DFT results

ordered Ge0.5Sn0.5O2 (Cmmm, no. 65)
functional: DFT-PBE
cell volume per atom: 11.1 Å³ per atom

C2SiTi (P6_3mc, no. 186)
functional: PET-OMat-S (machine-learned potential)
cell volume per atom: 11.9 Å³ per atom

AlAs3B3Ga2N3 (P-62m, no. 189)
functional: r²SCAN+rVV10
cell volume per atom: 16.0 Å³ per atom

GdLuO3 (Pnma, no. 62)
functional: SevenNet-l3i5 (machine-learned potential)
cell volume per atom: 13.9 Å³ per atom

CsLiAu2S2 (C2/m)
functional: PET-OMat-S (machine-learned potential)
cell volume per atom: 32.6 Å³ per atom

AlInN2 (Pmc21)
functional: PET-OMat-S (machine-learned potential)
cell volume per atom: 13.1 Å³ per atom

alpha-berlinite (aluminium orthophosphate)
functional: SevenNet-0 (machine-learned potential)
cell volume per atom: 13.8 Å³ per atom
experiment: volume = 12.89 Å³/atom (diffraction)

AuPb4Rh (I422, no. 97)
functional: PET-OMAD-S (machine-learned potential)
cell volume per atom: 23.4 Å³ per atom

ordered Si0.5Sn0.25Ge0.25 (P4/mmm, no. 123)
functional: PET-OMAD-S (machine-learned potential)
cell volume per atom: 19.6 Å³ per atom

AlInO3 (Imma, no. 74)
functional: DFT-PBEsol
cell volume per atom: 10.1 Å³ per atom

W3MoSe5STe2 (Pm)
functional: PBE+D3(BJ)
cell volume per atom: 20.7 Å³ per atom

Heusler Co2FeIn
functional: DFT-PBEsol
cell volume per atom: 12.7 Å³ per atom
experiment: volume = 11.67 Å³/atom (diffraction)

ZrHfO4 (I-4m2)
functional: PET-OMat-S (machine-learned potential)
cell volume per atom: 14.4 Å³ per atom

CdFeO2 (I4_122, no. 98)
functional: DFT-PBE
cell volume per atom: 13.6 Å³ per atom

InGaPAs (P3m1)
functional: DFT-PBEsol
cell volume per atom: 24.0 Å³ per atom

GaRu3 (P6_3/mmc, no. 194)
functional: PET-OMAD-S (machine-learned potential)
cell volume per atom: 13.5 Å³ per atom

CuPt-ordered In0.5Ga0.5P (R3m, no. 160)
functional: MACE-MPA-0 (machine-learned potential)
cell volume per atom: 23.4 Å³ per atom

D03 TaW3
functional: PET-OMat-S (machine-learned potential)
cell volume per atom: 16.6 Å³ per atom

BiLaOSe2 (P4/nmm, no. 129)
functional: DFT-PBEsol
cell volume per atom: 24.5 Å³ per atom

AlGa2P3 (Imm2, no. 44)
functional: DFT-PBEsol
cell volume per atom: 20.2 Å³ per atom

ordered TiSi0.5Ge0.5 (C2/m, no. 12)
functional: DFT-r2SCAN
cell volume per atom: 15.2 Å³ per atom

AuLa2Pt3Sn4 (Amm2, no. 38)
functional: PET-OMat-S (machine-learned potential)
cell volume per atom: 23.8 Å³ per atom

ordered Al0.6In0.2Ga0.2P0.6As0.4 (Pm, no. 6)
functional: MACE-MPA-0 (machine-learned potential)
cell volume per atom: 22.9 Å³ per atom

B1 indium mononitride
functional: DFT (LDA)
cell volume per atom: 12.5 Å³ per atom
experiment: InN (P63mc): volume = 15.39 Å³/atom (diffraction)